Crystal	Symmetry	Case	Method	Remark	Result	lab value
TiNbAl6	Cmme	at 8 GPa	rev-vdW-DF2	-	DOS within ~0.4 eV of E_F 0.302 states/eV per atom	-
Mn2RuSn	#216	udud magnetic order	WC	-	DOS within ~0.4 eV of E_F 1.002 states/eV per atom; max. atomic spin moment m_s 3.378 Bohr magnetons; energy relative to the ferromagnetically initialized state -93.97 meV per Mn atom	-
Cr2GaN	#160	magnetic ordering: ferromagnetic	WC	-	DOS within ~0.4 eV of E_F 1.069 states/eV per atom; max. atomic spin moment m_s 0.000 Bohr magnetons	Cr2GaN (P63/mmc): ordered moment 1.56 μB (for Cr, 6 K, neutron powder diffraction)
NbRu4Al3	#65	-	GGA-PBEsol	-	DOS within ~0.4 eV of E_F 0.501 states/eV per atom; relative energy vs. P4/mmm ordering 8.646 meV/atom	-
TiCr2NbO8	#21	using the TiV2NbO8 cell parameters	GGA-PBEsol	-	DOS within ~0.4 eV of E_F 0.313 states/eV per atom; spin polarisation of the electronic states near the Fermi level 98.87 %; max. atomic spin moment m_s 2.364 Bohr magnetons	-
Ba3Mn2O7	Imm2	-	GGA-PBEsol	-	DOS within ~0.4 eV of E_F 0.207 states/eV per atom; spin polarisation of the electronic states near the Fermi level 96.65 %; max. atomic spin moment m_s 2.625 Bohr magnetons	-
V11Mn	#71	-	optPBE-vdW	-	DOS within ~0.4 eV of E_F 1.499 states/eV per atom	-
ZrMoSi	#62	(001) in-plane biaxial strain of +0.75%	r2SCAN meta-GGA	-	DOS within ~0.4 eV of E_F 0.436 states/eV per atom; energy relative to the unstrained structure 2.035 meV/atom; mean in-plane stress σ_∥ (positive = tensile) 2.729 GPa	-
Ge5Si5C4	#160	at p = 4 GPa	GGA-PBEsol	-	DOS within ~0.4 eV of E_F 0.234 states/eV per atom	-
Al3In4N4P3	#44	-	r²SCAN+rVV10	-	DOS within ~0.4 eV of E_F 0.057 states/eV per atom	-
Ba3RuSb2O6	P-3m1	-	PBEsol+SOC	-	DOS within ~0.4 eV of E_F 0.374 states/eV per atom	-
V2SnO6	P-31m	spins ferromagnetic	DFT-LDA	-	DOS within ~0.4 eV of E_F 0.523 states/eV per atom; spin polarisation of the electronic states near the Fermi level 51.08 %; max. atomic spin moment m_s 0.694 Bohr magnetons	-
Ta2Mo9	C2/m	+0.75% shear strain between [001] and [010]	r2SCAN meta-GGA	-	DOS within ~0.4 eV of E_F 0.480 states/eV per atom; energy relative to the unstrained structure 0.299 meV/atom; σ_shear 0.794 GPa	-
LuCu2O4	#88	+2% uniaxial strain parallel to [001]	r2SCAN meta-GGA	-	DOS within ~0.4 eV of E_F 0.251 states/eV per atom; spin polarisation of the electronic states near the Fermi level 87.74 %; max. atomic spin moment m_s 0.318 Bohr magnetons; energy relative to the unstrained structure 4.138 meV/atom; uniaxial tensile stress (negative in compression) 6.594 GPa	-
Mo2WIn3O12	#12	using the Mo2WAl3O12 cell parameters	GGA-PBEsol	-	DOS within ~0.4 eV of E_F 0.229 states/eV per atom	-
V5S4Se6	P3m1	-	rev-vdW-DF2	-	DOS within ~0.4 eV of E_F 0.667 states/eV per atom	-
Ru6In5Sn	#65	-	SG4	-	DOS within ~0.4 eV of E_F 0.976 states/eV per atom	-
Mn3Pt4Ni4	#71	(001) in-plane biaxial strain of -2.25%	r2SCAN meta-GGA	not the ground state	DOS within ~0.4 eV of E_F 0.811 states/eV per atom; spin polarisation of the electronic states near the Fermi level -14.80 %; max. atomic spin moment m_s 3.737 Bohr magnetons	-
NbWZr2S8	#156	-	r²SCAN+D3(BJ)	-	DOS within ~0.4 eV of E_F 0.324 states/eV per atom	-
W2Fe6SiGe3	I4mm	+1.2% biaxial strain in the (001) plane	MVS	-	DOS within ~0.4 eV of E_F 0.645 states/eV per atom	-
Ti2Cr2CN3	Cmm2	+0.5% uniaxial strain along [001]	GGA-PBEsol	-	DOS within ~0.4 eV of E_F 0.537 states/eV per atom; max. atomic spin moment m_s 1.972 Bohr magnetons; energy relative to the unstrained structure 0.322 meV/atom; uniaxial tensile stress (negative in compression) 2.624 GPa	-
Co2Ir3NiAl6	Pm	-	DFT-LDA	-	DOS within ~0.4 eV of E_F 0.426 states/eV per atom; spin polarisation of the electronic states near the Fermi level 1.96 %; max. atomic spin moment m_s 0.156 Bohr magnetons	-
CoRu5Sn6	#12	(001) in-plane biaxial strain of -2.4%	GGA-PBEsol	-	DOS within ~0.4 eV of E_F 0.962 states/eV per atom; spin polarisation of the electronic states near the Fermi level -22.19 %; max. atomic spin moment m_s 1.167 Bohr magnetons; energy relative to the unstrained structure 11.53 meV/atom; mean in-plane stress σ_∥ (positive = tensile) -4.595 GPa	-
Pd12InSn2	#87	using the Ag12InSn2 cell parameters	r2SCAN meta-GGA	-	DOS within ~0.4 eV of E_F 0.691 states/eV per atom	-